We ran MACE-MPA-0 (machine-learned potential) on cubic Re₂CoGa (space group #225) (remark: without LO-TO splitting) and found that its maximum zone-center phonon frequency (no LO-TO splitting) is 196 cm^-1.
When rhombohedral ordered Hf₀.₄Zr₀.₂Ti₀.₄N (space group #160) is calculated with PET-OMat-S (machine-learned potential) (remark: without LO-TO splitting), the maximum zone-center phonon frequency (no LO-TO splitting) is 542 cm^-1.
We ran PET-OMat-S (machine-learned potential) on rhombohedral Ni₄AgCoSn₂ (space group #160) (remark: without LO-TO splitting) and found that its maximum zone-center phonon frequency (no LO-TO splitting) is 214 cm^-1.
When trigonal InBAsSb (space group #156) is calculated with PET-MAD-S 1.6 (machine-learned potential) (remark: without LO-TO splitting), the maximum zone-center phonon frequency (no LO-TO splitting) is 597 cm^-1.
When a sheet of germanium diselenide (+3.2% biaxial strain in its plane) is calculated with PBE+D3(BJ) (remark: without LO-TO splitting), the maximum zone-center phonon frequency (no LO-TO splitting) is 284 cm^-1.
We ran DFT-LDA on cubic CaMgFeH₆ (space group #216) (remark: without LO-TO splitting) and found that its maximum zone-center phonon frequency (no LO-TO splitting) is 1838 cm^-1.
We ran PET-OMat-S (machine-learned potential) on orthorhombic TiTaO₄ (space group #31) (remark: without LO-TO splitting) and found that its maximum zone-center phonon frequency (no LO-TO splitting) is 666 cm^-1.
When antifluorite rubidium sulfide (space group #225) (-1% biaxial strain in the (001) plane) is calculated with r²SCAN (remark: without LO-TO splitting), the maximum zone-center phonon frequency (no LO-TO splitting) is 152 cm^-1.
We ran DFT-LDA on a sheet of zirconium disulfide (+1.5% biaxial strain in its plane) (remark: without LO-TO splitting) and found that its maximum zone-center phonon frequency (no LO-TO splitting) is 334 cm^-1.
We ran MACE-MPA-0 (machine-learned potential) on rhombohedral cadmium metastannate (space group #155) (remark: without LO-TO splitting) and found that its maximum zone-center phonon frequency (no LO-TO splitting) is 600 cm^-1.
We ran GGA-PBEsol on B3 aluminum arsenide (+4.5% shear strain between [110] and [001]) (remark: without LO-TO splitting) and found that its maximum zone-center phonon frequency (no LO-TO splitting) is 358 cm^-1. Measurements on unstrained AlAs (zinc blende, F-43m) find a highest zone-centre phonon of 363 cm⁻¹ (Raman).
When WMoS2Se2 (space group P3m1) (+1% biaxial strain in the (0001) plane) is calculated with PBE+D3(BJ) (remark: without LO-TO splitting), the maximum zone-center phonon frequency (no LO-TO splitting) is 435 cm^-1.